Simulation summary

Formula & Symmetry & Case & lab value & Theory & Remark & Result \\
\hline
intermetallic CoAg2Sn4 & #12 & on the lattice of PdAg2Sn4 & - & DFT-PBEsol & - & elastic Debye temperature 235.2 K \\
intermetallic PdMn & #123 & - & PdMn (CuAuI type, P4/mmm): ordered moment = 4.4 μB (for Mn, 298 K, neutron diffraction) & DFT (LDA) & - & density of states within about 0.4 eV of the Fermi level 0.794 states/eV per atom; largest spin moment on one atom 3.236 μB \\
C4SeS5 & #7 & at 2 GPa & - & rVV10 & - & hole mass (harmonic mean over directions) 0.888 m_e \\
lead zinc molybdenum oxide Pb2ZnMoO6 & #87 & - & - & MACE-MPA-0 (machine-learned potential) & - & volume 13.2 Å³ per atom \\
MnFeCo6 & Cmmm & - & - & PBEsol+DMFT & - & largest lasting moment of a d shell in the paramagnet 1.243 μB; largest instantaneous moment of a d shell 2.407 μB; mass enhancement of the quasiparticles 2.037 \\
zirconium hafnium gallium carbide ZrHfGaC & #156 & - & - & DFT-PBEsol & - & volume 16.3 Å³ per atom \\
rubidium technetium oxide Rb3TcO4 & #121 & +2% uniaxial strain along [100] & - & DFT-r2SCAN & - & calculated smallest direct gap 1.579 eV \\
intermetallic MoPt3Co2 & #187 & - & - & PET-OMat-S (machine-learned potential) & - & volume 14.2 Å³ per atom \\
Zr8SiC3 & #166 & - & - & AM05 & - & density of states within about 0.4 eV of the Fermi level 0.563 states/eV per atom \\
yttrium indium sulfide Y4InS3 & #139 & - & - & DFT-r2SCAN & - & lattice constant a 5.734 Å; lattice constant c 11.43 Å; density 5.010 g/cm³; mean distance to the nearest neighbour 2.823 Å \\
indium(II) selenide & - & sheet & - & DFT (LDA) & - & ionization potential 6.20 eV \\
rubidium palladium fluoride RbPdF6 & #166 & - & - & DFT-r2SCAN & - & volume 15.6 Å³ per atom \\
vanadium cobalt silicide VCoSi & #216 & - & VCoSi (Pnma): volume = 12.23 Å³/atom (293 K, diffraction) & r2SCAN+rVV10 & - & volume 12.9 Å³ per atom \\
TiZrO4 & C2/m & on the lattice of TiWO4 & unstrained TiZrO4 (alloy, Pbcn): band gap = 3.65 eV (diffuse reflectance at room temperature) & DFT-PBEsol & - & calculated smallest direct gap 3.450 eV \\
intermetallic HfRh & #123 & on the lattice of TaRh & unstrained HfRh (phase not stated): Debye temperature = 270 K (calorimetric, annealed 3 h at 1600 °C, low-temperature specific heat) & DFT-r2SCAN & - & elastic Debye temperature 247.8 K \\
Mg2SnSiN4 & #82 & -4.5% biaxial strain in the (001) plane, other dimensions held & - & DFT-PBEsol & - & static dielectric constant 8.5 \\
LaAgN & P4/nmm & - & - & DFT-PBEsol & - & formation energy -0.57 eV per atom \\
LiCoFeO3 & C2 & - & - & DFT-HSE06 & - & calculated band gap 1.95 eV \\
ZnNbVO6 & Cm & - & - & r2SCAN-L & - & formation energy -2.41 eV per atom \\
Mo3S4Se2 & #8 & at 6 GPa & - & HSE06+D3 & - & longest distance from Se to its first shell of neighbours 2.486 Å; change in volume -9.770 % \\
HfZrSe2Te2 & #164 & +1% biaxial strain in the (0001) plane & - & rev-vdW-DF2 & - & density of states within about 0.4 eV of the Fermi level 0.262 states/eV per atom; energy relative to the unstrained cell 1.722 meV/atom; mean in-plane stress, positive in tension 0.976 GPa \\
intermetallic ZrTiPd2 & #123 & -1.5% biaxial strain in the (001) plane, other dimensions held & - & HSE03 & - & calculated band gap 0.00 eV \\
intermetallic Co2NiSn & #123 & - & - & DFT-r2SCAN & without LO-TO splitting & highest zone-center phonon frequency 253 cm⁻¹ \\
CaLuSi2 & Amm2 & - & - & HSEsol & - & calculated band gap 0.00 eV \\